Calculated properties

1. C2Cl4S2 [P21/c, #14], under an applied pressure of 6 GPa: optB88-vdW volume 17 Å³ per atom
2. Pt2SbTi2Tl [I-42d, #122]: r2SCAN meta-GGA hole effective mass (harmonic mean over directions) 0.658 m_e
3. CSiSn8 [I-4, #82]: HSE06 hybrid DFT volume 29 Å³ per atom
4. β-NOTa, (001) biaxial strain, ε = +2%: DD-r²SCANH computed lowest direct band-gap energy E_dir 3.339 eV [experiment: unstrained NOTa (P21/c): smallest direct gap 2.67 eV (powder, optical)]
5. BrI2InPb [Cm, #8], keeping the InSnI2Br lattice: B1WC computed band gap E_g 2.3 eV
6. In3Ti [I4/mmm, #139]: BEEF-vdW computed band gap E_g 0.0 eV
7. AlAsIn4P4 [Imm2, #44]: r²SCANh computed band gap E_g 1.7 eV
8. BaIrF6 [R-3m], -1.5% biaxial strain in the (11-20) plane: DFT (PBEsol) lowest zone-center optical phonon frequency (negative if imaginary) -36.83 cm⁻¹
9. Ti2V2CN3 [Pm]: DFT (PBEsol) lowest zone-center optical phonon frequency (negative if imaginary) 146.2 cm⁻¹
10. Cd4SnTe5 [Immm, #71]: PET-OMAD-S (machine-learned potential) bulk modulus B 50 GPa
11. C16 NiZr2 [I4/mcm, #140]: SevenNet-l3i5 (machine-learned potential) highest zone-center phonon frequency of the computed cell 207.2 cm⁻¹
12. OsNO2F6 [Cmmm], at 6 GPa: MS1 computed band gap E_g 1.5 eV
13. α-boron suboxide, under an applied pressure of 4 GPa: PBEsol+D3(BJ) computed band gap E_g 1.9 eV
14. PtS2Se2Sn [C2/m, #12], uniaxial strain ∥ [001]: -1.6%: r²SCAN+D3(BJ) strain energy E_s 2.445 meV/atom, σ (uniaxial, tension positive) -2.067 GPa
15. As2B5Bi2Sb [R3m, #160], (0001) biaxial strain, ε_∥ = +2%, ε_⊥ = 0: DFT (PBEsol) strain energy E_s 10.89 meV/atom, avg. in-plane stress (+ = tension) 4.889 GPa
16. CaPtBN [P4/nmm]: DFT (PBEsol) DOS within ~0.2 eV of E_F 0.147 states/eV per atom, Hill-averaged shear modulus G_H 73.58 GPa, Young's modulus (Voigt–Reuss–Hill average) 190.1 GPa, C11 219.3 GPa, C12 124.4 GPa, C13 102.5 GPa
17. OSb2Sr4 [I4mm, #107], (001) biaxial strain, ε = +1.2%: r2SCAN meta-GGA strain perpendicular to the (001) plane -1.041 %
18. Cd2Mg3Te6Zn [P1, #1]: r2SCAN meta-GGA ρ 4.686 g/cm^3, mean nearest-neighbour (NN) spacing 2.741 Å, unit cell dimension a 7.877 Å, unit-cell parameter b 7.883 Å, cell length c 7.884 Å, mean nearest-neighbour (NN) distance of zinc for a coordination number of 4 2.671 Å
19. Al4AsNP2 [P-4m2, #115]: PET-MAD-S 1.6 (machine-learned potential) Hill-averaged shear modulus G_H 59.16 GPa, Young's modulus (Voigt–Reuss–Hill average) 146.8 GPa, C11 177.8 GPa, C12 39.51 GPa, C13 67.98 GPa, C33 143.5 GPa
20. Sr4SbCl5 [Immm], on the lattice of Ba4SbCl5: evGW@r²SCAN computed band gap E_g 3.5 eV
21. Sr2CaInC [P4/mmm]: r2SCAN meta-GGA DOS within ~0.2 eV of E_F 1.694 states/eV per atom, isotropically averaged Drude plasma energy 2.648 eV, in-plane Drude plasma frequency 2.615 eV, ħω_p,c 2.712 eV, direction-averaged ρλ 19.15 10⁻¹⁶ Ω m², ρλ figure of merit for basal-plane transport 19.49 10⁻¹⁶ Ω m²
22. HfN4RuZr2 [I4/mmm, #139]: r2SCAN meta-GGA volume 12 Å³ per atom
23. CrN2RuTa2 [P4mm, #99]: PET-OMat-S (machine-learned potential) highest zone-center phonon frequency of the computed cell 572.7 cm⁻¹, ΔH_mix relative to TaCrN (P4/nmm) and TaRuN (P4/nmm) 18.80 meV/atom
24. GeSi4Sn [P3m1, #156]: PET-OMAD-S (machine-learned potential) lowest zone-center optical phonon frequency (negative if imaginary) 52.36 cm⁻¹
25. CsGaHP [P3m1, #156]: r2SCAN meta-GGA volume 23 Å³ per atom
26. Al3Ti2W [P-3m1, #164]: r2SCAN meta-GGA formation energy -0.3 eV/atom
27. CdMgTe4Zn2 [P-42m, #111]: r2SCAN meta-GGA ρ 5.133 g/cm^3, mean nearest-neighbour (NN) spacing 2.703 Å, unit cell dimension a 6.281 Å, cell length c 6.378 Å, mean distance between the tellurium site and the 4 closest atoms 2.736 Å
28. Br3Cl3Cs2Zr [P1, #1]: DFT (PBEsol) bulk modulus B 11 GPa
29. FeRuSnZr [F-43m, #216], under uniaxial strain of +2.4% in the [110] direction, other dimensions fixed: DFT (PBEsol) lowest zone-center optical phonon frequency (negative if imaginary) 178.6 cm⁻¹
30. AlCuNi [Amm2, #38], keeping the NiCuGa lattice: DFT (PBEsol) lowest zone-center optical phonon frequency (negative if imaginary) 83.64 cm⁻¹
31. Cl6Rb2Ta [Fm-3m, #225]: MACE-MPA-0 (machine-learned potential) lowest zone-center optical phonon frequency (negative if imaginary) 38.66 cm⁻¹
32. tetraarsenic triselenide (As4Se3) [R-3m, #166], uniaxial strain ∥ [1-100]: +1.5%: r²SCAN+D3(BJ) average lateral strain -0.729 %